Simulation summary

[rSCAN] face-centered cubic Ag: elastic stiffness coefficient c44 = 47.14 GPa, ν_VRH = 0.367, isotropic aggregate VP = 3.761 km s⁻¹, isotropic aggregate VS = 1.724 km s⁻¹, Debye characteristic temperature from elastic data = 223.8 K [measured: C44 = 46.1 GPa, Poisson's ratio = 0.38 (fcc), longitudinal speed of sound = 3640 m/s, transverse speed of sound = 1.61 km/s (polycrystal, 295 K), Debye temperature = 225 K (fcc, bulk value)]
[PET-MAD-S 1.6 (machine-learned potential)] NaCuClI [#123]: elastic stiffness coefficient c44 = 9.02 GPa, ν_VRH = 0.314, isotropic aggregate VP = 3.583 km s⁻¹, isotropic aggregate VS = 1.865 km s⁻¹, Debye characteristic temperature from elastic data = 215.6 K
[GFN1-xTB (tight binding)] Ge3C [#187]: elastic stiffness coefficient c44 = 23.34 GPa
[PET-OMat-S (machine-learned potential)] CuAu-ordered Ga2PAs [P-4m2]: elastic stiffness coefficient c44 = 53.88 GPa, ν_VRH = 0.234, calculated Vickers hardness (empirical relation) = 6.407 GPa, isotropic aggregate VP = 5.169 km s⁻¹, isotropic aggregate VS = 3.047 km s⁻¹, Debye characteristic temperature from elastic data = 357.2 K
[PET-MAD-S 1.6 (machine-learned potential)] SiGe7 [#156]: elastic stiffness coefficient c44 = 33.51 GPa
[MACE-MPA-0 (machine-learned potential)] Ti2Mo4Co7 [R3m]: elastic stiffness coefficient c44 = 68.65 GPa, ν_VRH = 0.327, isotropic aggregate VP = 5.857 km s⁻¹, isotropic aggregate VS = 2.968 km s⁻¹, Debye characteristic temperature from elastic data = 424.1 K
[PET-OMat-S (machine-learned potential)] AlVC2 [#156]: elastic stiffness coefficient c44 = 69.68 GPa
[PET-OMAD-S+D3(BJ) (machine-learned potential)] In4TeSeS2 [#156]: elastic stiffness coefficient c44 = 11.02 GPa
[AM05] body-centered cubic W: elastic stiffness coefficient c44 = 154.6 GPa, ν_VRH = 0.293, isotropic aggregate VP = 5.323 km s⁻¹, isotropic aggregate VS = 2.878 km s⁻¹, Debye characteristic temperature from elastic data = 382.1 K [measured: C44 = 161 GPa (cubic, single crystal, 298 K, adiabatic), Poisson's ratio = 0.284 (bcc), longitudinal speed of sound = 5220 m/s (298 K, annealed), transverse speed of sound = 2.89 km/s (ultrasonic), Debye temperature = 400 K (bcc)]
[PET-OMat-S (machine-learned potential)] Co3AlSnS2 [R-3m]: elastic stiffness coefficient c44 = 53.52 GPa
[EAM (force field)] PdCo2Pt3Ni2 [#99]: elastic stiffness coefficient c44 = 91.10 GPa
[PET-OMAD-S (machine-learned potential)] ZrTi2W3N6 [#156]: elastic stiffness coefficient c44 = 222.3 GPa, ν_VRH = 0.239, isotropic aggregate VP = 7.122 km s⁻¹, isotropic aggregate VS = 4.171 km s⁻¹, Debye characteristic temperature from elastic data = 636.7 K
[EAM (force field)] AgCu2Al [#187]: elastic stiffness coefficient c44 = 23.43 GPa, ν_VRH = 0.378, isotropic aggregate VP = 4.367 km s⁻¹, isotropic aggregate VS = 1.937 km s⁻¹, Debye characteristic temperature from elastic data = 266.1 K
[PET-OMat-S (machine-learned potential)] Zn3HgSTe3 [#156]: elastic stiffness coefficient c44 = 16.64 GPa
[GFN1-xTB (tight binding)] Sn7Ge2Si7 [#156]: elastic stiffness coefficient c44 = 12.05 GPa, ν_VRH = 0.354, calculated Vickers hardness (empirical relation) = 2.612 GPa, isotropic aggregate VP = 4.116 km s⁻¹, isotropic aggregate VS = 1.954 km s⁻¹, Debye characteristic temperature from elastic data = 218.5 K
[PBEsol] PdZnAl [F-43m]: elastic stiffness coefficient c44 = 14.05 GPa, ν_VRH = 0.444, isotropic aggregate VP = 4.453 km s⁻¹, isotropic aggregate VS = 1.410 km s⁻¹, Debye characteristic temperature from elastic data = 186.6 K
[EAM (force field)] Fe2CoNi [#123] (remark: doubtful: it relaxed to a cell whose proportions differ from the given one's by over 8%): elastic stiffness coefficient c44 = 116.0 GPa, ν_VRH = 0.345
[PET-OMat-S (machine-learned potential)] YSc2N3 [#164]: elastic stiffness coefficient c44 = 131.8 GPa
[PBE] NiSi2 [#225]: elastic stiffness coefficient c44 = 66.59 GPa
[PET-MAD-S 1.6 (machine-learned potential)] Zr3Nb2C5 [#139]: elastic stiffness coefficient c44 = 140.4 GPa, ν_VRH = 0.210, isotropic aggregate VP = 8.052 km s⁻¹, isotropic aggregate VS = 4.876 km s⁻¹, Debye characteristic temperature from elastic data = 695.8 K
[PET-MAD-S 1.6 (machine-learned potential)] CdHgS2 [P-4m2]: elastic stiffness coefficient c44 = 19.72 GPa, ν_VRH = 0.397, isotropic aggregate VP = 3.484 km s⁻¹, isotropic aggregate VS = 1.441 km s⁻¹, Debye characteristic temperature from elastic data = 164.3 K
[SevenNet-0 (machine-learned potential)] LaBiSc2O6 [#164]: elastic stiffness coefficient c44 = 63.86 GPa, ν_VRH = 0.338, isotropic aggregate VP = 6.015 km s⁻¹, isotropic aggregate VS = 2.976 km s⁻¹, Debye characteristic temperature from elastic data = 402.0 K
[SevenNet-0+D3(BJ) (machine-learned potential)] HfZrO4 [#119]: elastic stiffness coefficient c44 = 24.23 GPa
[PET-OMat-S (machine-learned potential)] MnNi2Cu2 [I4/mmm]: elastic stiffness coefficient c44 = 109.5 GPa, ν_VRH = 0.295, isotropic aggregate VP = 4.933 km s⁻¹, isotropic aggregate VS = 2.662 km s⁻¹, Debye characteristic temperature from elastic data = 390.4 K